Computed values

crystal  symmetry  theory  volume [Å³/atom]  measured
MoCoGa  F-43m, no. 216  r²SCAN  14.5  -
BaSc3InO2  P4/nmm, no. 129  r²SCAN  20.4  -
InGa2AsSe3  Pmm2, no. 25  r2SCAN+rVV10  25.9  -
Mg6Be6PbSn11P24  C2  r2SCANh  22.3  -
Ca6HfO8  Cmmm, no. 65  HSE06  14.3  -
SrMgHf2S6  C2/m  r²SCAN  25.0  -
neodymia  Ia-3, no. 206  r²SCAN  17.3  volume = 16.97 Å³/atom (diffraction)
CoCuAl2  Cmme, no. 67  r²SCAN  12.1  -
Cu3AsTe4  I-42m, no. 121  r2SCAN+rVV10  26.1  -
LiB6C  Immm  r²SCAN  7.0  -
NaHf3N4  P63mc, no. 186  r²SCAN  12.3  -
Au5Bi2Sb4  C2/c, no. 15  r2SCAN+D4  25.1  -
In8SeS5Cl6  P31m, no. 157  r2SCAN+rVV10  27.0  -
NaLa2Lu3  P-3m1  PBEsol  30.8  -
Ta3Ni5Sb5  C2, no. 5  r²SCAN  19.5  -
Hf3NiPt2InSnSb  Imm2, no. 44  PBEsol  20.2  -
KSrBiMoO6  Pna21  HSEsol  18.4  -
FeCr7N16  P-6m2, no. 187  r²SCAN  7.8  -
Ta3V6Hg2B16  R-3m  r²SCAN  9.4  -
Sm3SbO7  Cmcm, no. 63  r²SCAN  14.0  -
YAu3  Pmmn, no. 59  r²SCAN  19.8  -
Zr5Si3O  P63/mcm, no. 193  r²SCAN  16.8  -
cubic antiperovskite La3AlN  -  r²SCAN  26.5  -
ScAlTiO5  Pnma, no. 62  HSE06  11.3  -